Calculations on InAl3O6 [R3] (on the lattice of GaAl3O6) with DFT (PBE) yield a G$_{VRH}$ of 129.3 GPa, an aggregate Young's modulus Y (VRH) of 333.5 GPa, an elastic constant C$_{11}$ of 478.3 GPa, an elastic constant C$_{12}$ of 210.1 GPa and an elastic constant C$_{13}$ of 153.3 GPa. With DFT (PBE), we obtain for GaAl3N4 [Pm] a calculated direct gap E$_g$,dir of 3.578 eV. When Al0.75Ga0.25N (alloy, wurtzite, P63mc) is measured, the band gap is 5.25 eV (film, 300 K, deep-UV photoluminescence). With DFT (r2SCAN), we obtain for orthorhombic Ti$_3$MoSi$_3$Ge [Pmm2] (+0.8% biaxial strain in the (100) plane) a longest center-to-vertex distance in the Mo coordination polyhedron of 2.939 Å and a lattice strain perpendicular to the (100) planes of -0.722 %. With DFT (LDA), we obtain for ScNiP [Pnma] a N(E) within ~0.4 eV of E$_F$ of 0.258 states/eV per atom. Calculations on hexagonal WN [P6$_3$/mmc] with DFT (r2SCAN) yield an atomic volume of 10.1 A^3/atom. As measured, WN (P-6m2) has a volume of 10.23 Å³/atom (diffraction). With PET-OMAD-S (machine-learned potential), we obtain for TiTa2WAl8 [Imm2] a frequency of the lowest Γ-point optical mode (negative values denote imaginary frequencies) of 74.05 cm^-1. With DFT (LDA), we obtain for cubic Sn$_2$BiTaO$_6$ [Fm$\bar{3}$m] an atomic volume of 14.8 A^3/atom. Calculations on orthorhombic VNCl [Cmmm] (at 6 GPa) with DFT (LDA) yield a N(E) within ~0.2 eV of E$_F$ of 0.510 states/eV per atom, a spin polarization P close to the Fermi level of 37.51 % and a maximum local spin moment of 0.628 μ_B. Calculations on monoclinic K$_4$RuIrO$_6$ [C2] with DFT (r2SCAN) yield a magnetic moment per atom of 0.25 μ_B/atom. Calculations on tetragonal SrRuO$_3$ [I4/mcm] (+1.5% biaxial strain in the (001) plane) with DFT (PBEsol) yield a N(E) within ~0.2 eV of E$_F$ of 0.646 states/eV per atom, a spin polarization P close to the Fermi level of -18.17 %, a maximum local spin moment of 0.981 μ_B, a strain energy per atom of 4.929 meV atom⁻¹ and an average in-plane normal stress (+ tensile, − compressive) of 4.081 GPa. In experiments on unstrained SrRuO3 (Pnma), the ordered moment is 1.4 μB (for Ru, neutron powder diffraction). Calculations on rhombohedral WSSe [R3m] with rev-vdW-DF2 yield a calculated direct gap E$_g$,dir of 1.754 eV. In the lab, WSSe (alloy, P63/mmc) shows an optical gap of 1.77 eV (1 layer, micro-photoluminescence peak). With DFT (LDA), we obtain for monoclinic PtPdSe$_2$S$_2$ [P2$_1$] (+1.5% uniaxial strain along [100]) (remark: doubtful: it relaxed to a cell whose proportions differ from the given one's by over 8%) an atomic volume of 18.7 A^3/atom. With PET-OMat-S (machine-learned potential), we obtain for B2 MoW [Pm-3m] a G$_{VRH}$ of 133.7 GPa, an aggregate Young's modulus Y (VRH) of 344.6 GPa, an elastic constant C$_{11}$ of 474.5 GPa, an elastic constant C$_{12}$ of 171.6 GPa, an elastic constant C$_{44}$ of 122.9 GPa and a Poisson's ratio (Hill) of 0.289. Calculations on monoclinic CdHgZn$_3$Te$_5$ [Cm] with Stillinger-Weber (force field) yield a compression modulus of 48 GPa. Calculations on monoclinic CaLaPd$_4$Ge$_4$ [C2/m] with PET-OMat-S (machine-learned potential) yield an atomic volume of 19.6 A^3/atom. With DFT (PBE), we obtain for tetragonal CoCu$_3$ [I4/mmm] a N(E) within ~0.2 eV of E$_F$ of 1.177 states/eV per atom, an average electron speed at the Fermi level of 1.908 10⁵ m/s, a spin polarization P close to the Fermi level of -75.41 % and a maximum local spin moment of 1.401 μ_B. Calculations on trigonal CdHgTe$_2$ [P3m1] (at 1 GPa) with DFT (PBE) yield an atomic volume of 35.8 A^3/atom. Calculations on trigonal SiGe [P3m1] (+2.4% biaxial strain in the (0001) plane) with Tersoff (force field) yield a strain energy per atom of 14.69 meV atom⁻¹ and an average in-plane normal stress (+ tensile, − compressive) of 4.448 GPa. Calculations on monoclinic AuAg$_7$InSn [Pm] with SevenNet-0 (machine-learned potential) yield a frequency of the lowest Γ-point optical mode (negative values denote imaginary frequencies) of 28.22 cm^-1. Calculations on trigonal Ge$_2$SbAsTe$_5$ [P3m1] (+1% biaxial strain in the (0001) plane, other dimensions held) with rev-vdW-DF2 yield a strain energy per atom of 1.888 meV atom⁻¹ and an average in-plane normal stress (+ tensile, − compressive) of 1.046 GPa. Calculations on tetragonal In$_6$VGe$_2$O$_9$ [I4/mmm] with DFT (r2SCAN) yield a magnetic moment per atom of 0.17 μ_B/atom. Calculations on HfFe6Ge6-type LuMn$_6$Sn$_6$ (-1% biaxial strain in the (0001) plane) with MACE-MPA-0 (machine-learned potential) yield a strain energy per atom of 1.899 meV atom⁻¹ and an average in-plane normal stress (+ tensile, − compressive) of -1.714 GPa. With DFT (r2SCAN), we obtain for trigonal SnGe$_3$Si$_8$ [P3m1] (+1.2% biaxial strain in the (0001) plane) (remark: doubtful: the gap is so narrow that the bands may be crossed or inverted) a calculated band gap of 0.10 eV. Calculations on a two-dimensional structure of CoIrCl$_6$ (+0.75% biaxial strain in its plane) with PET-OMAD-S (machine-learned potential) yield a strain energy per atom of 0.817 meV atom⁻¹ and a mean in-plane 2D stress (positive = tensile) of 0.464 N/m. Calculations on monoclinic GeC$_2$O$_6$ [C2] with vdW-DF-cx yield a hole effective mass m$_h$* harmonically averaged over directions of 2.041 mₑ. With DFT (PBEsol), we obtain for trigonal Hg$_4$SSe$_3$ [P3m1] (remark: without LO-TO splitting) a top zone-centre optical mode of 247 cm^-1. Calculations on a two-dimensional structure of Bi$_4$SeTe$_5$ (+2.4% uniaxial strain in its plane, at right angles to a shortest lattice vector) with DFT (PBEsol) yield an ionization potential of 5.39 eV. Calculations on orthorhombic Ba$_3$HfTi$_2$O$_9$ [Pmm2] with DFT (PBE) (remark: doubtful) yield a hole effective mass m$_h$* harmonically averaged over directions of 1.276 mₑ. Calculations on AlSb with PBE+SOC yield an atomic volume of 30.3 A^3/atom. Measurements on it find a volume of 28.86 Å³/atom (diffraction). Calculations on tetragonal Al$_5$P$_4$As [I$\bar{4}$] with HSE06@PBE yield a calculated direct gap E$_g$,dir of 2.657 eV. With PET-MAD-S 1.6 (machine-learned potential), we obtain for triclinic SbTiNbO$_6$ [P$\bar{1}$] (+0.5% biaxial strain in the (001) plane) an atomic volume of 12.4 A^3/atom. Calculations on rhombohedral InAlSb$_2$ [R3m] (at 2 GPa) with DFT (PBE) yield a calculated direct gap E$_g$,dir of 0.444 eV.